Crystal & Space group & Case & Method & Remark & Electron affinity (EA) [eV] & measured \\
\hline
ordered Ga$_{0.2}$Al$_{0.8}$P & I$\bar{4}$m2, tetragonal & (100) face, 7.8 Å thick film & DFT (PBE) & - & 4.3 & - \\
2H-molybdenum(IV) telluride & - & 2D sheet, number of layers: 3 & vdW-DF-cx & - & 4.1 & MoTe2 (P63/mmc): electron affinity = 4.14 eV (film, 5.6 nm, UPS valence edge combined with the Tauc gap) \\
ordered KCd$_{0.5}$Zn$_{0.5}$Bi & P$\bar{6}$m2, hexagonal & (11$\bar{2}$0) face, 7.2 Å thick film & DFT (PBEsol) & - & 3.5 & - \\
NbLaN$_{2}$Cl$_{2}$ & R3m, rhombohedral & 2D sheet, 1-layer slab & PBE+D3(BJ) & doubtful & 5.3 & - \\
hexagonal dilithium peroxide & - & (11$\bar{2}$0) face, 7.9 Å thick film & DFT (PBE) & - & 2.7 & - \\
ordered Sn$_{0.5}$Si$_{0.5}$O$_{2}$ & C222$_{1}$, orthorhombic & (110) face, 10.2 Å thick film & DFT (PBEsol) & - & 5.9 & - \\
Ga$_{5}$InTe$_{6}$ & Cm, monoclinic & 2D sheet, number of layers: 2 & PBEsol+D3(BJ) & - & 3.7 & - \\
α-LiAlO2 & R-3m & (11-20) surface, 11.2 Å film & DFT (PBEsol) & - & 2.2 & - \\
CaRb$_{2}$H$_{4}$ & - & (001) surface slab, slab thickness of about 15 Å & DFT (r2SCAN) & - & 0.5 & - \\
orthorhombic strontium tin oxide & Pnma, orthorhombic & (001) face, 5.8 Å thick film & HSE06@PBE & - & 3.1 & - \\
zirconium oxide & P4$_{2}$/nmc, tetragonal & (100) face, 9.0 Å thick film & RPBE & - & 2.2 & ZrO2 (phase not stated): electron affinity = 2.4 eV \\
crocoite (lead(II) chromate) & - & (001) face, 6.9 Å thick film & DFT (PBEsol) & doubtful & 5.4 & - \\